GGA-PBEsol run on AgBSi in P63/mmc finished: ρ_calc = 5.909 g/cc, average nearest-neighbor distance = 2.264 Å, lattice constant a = 3.431 Å, mean distance d_avg of the 12 nearest atoms from the Ag site = 2.831 Å
PBE+D3(BJ) run on tin(IV) chloride in P2/c finished: ρ_calc = 3.179 g/cc, average nearest-neighbor distance = 2.414 Å, lattice constant a = 6.349 Å, unit cell dimension b = 7.263 Å, c = 6.219 Å, lattice parameter β (conventional cell) = 108.4 °
GGA-PBE run on PdCoNi in P-6m2 finished: ρ_calc = 9.793 g/cc, average nearest-neighbor distance = 2.448 Å, lattice constant a = 4.107 Å, c = 2.600 Å, mean distance d_avg of the 8 nearest atoms from the Pd site = 2.678 Å
GGA-PBEsol run on WC-type molybdenum monocarbide finished: ρ_calc = 8.808 g/cc, average nearest-neighbor distance = 2.182 Å, lattice constant a = 2.893 Å, c = 2.807 Å, mean distance d_avg of the 6 nearest atoms from the Mo site = 2.182 Å [measured: density = 8.7 g/cm³ (γ, hexagonal), a = 2.901, c = 2.786 Å (hexagonal, diffraction database reference)]
GGA-PBEsol run on CsCl-type TiAu finished: ρ_calc = 12.16 g/cc, average nearest-neighbor distance = 2.790 Å, lattice constant a = 3.222 Å, mean distance d_avg of the 8 nearest atoms from the Au site = 2.790 Å [measured: a = 3.254 Å (diffraction)]
GGA-PBEsol run on LiNbO3-type zinc metastannate in R3c finished: ρ_calc = 6.811 g/cc, average nearest-neighbor distance = 2.009 Å, lattice constant a = 5.287 Å, c = 14.03 Å, shortest interatomic distance involving Sn = 2.052 Å [measured: a = 5.262, c = 14.003 Å (powder)]
GGA-PBEsol run on GaAlNAs in P3m1 finished: ρ_calc = 4.799 g/cc, average nearest-neighbor distance = 2.084 Å, lattice constant a = 3.520 Å, c = 5.985 Å, mean distance d_avg of the 4 nearest atoms from the As site = 2.363 Å
GGA-PBE run on scandium aluminate in Cm finished: ρ_calc = 3.684 g/cc, average nearest-neighbor distance = 1.889 Å, lattice constant a = 11.96 Å, unit cell dimension b = 3.130 Å, c = 5.800 Å, lattice parameter β (conventional cell) = 95.03 ° [measured: ScAlO3 (perovskite, Pnma): density = 4.28 g/cm³]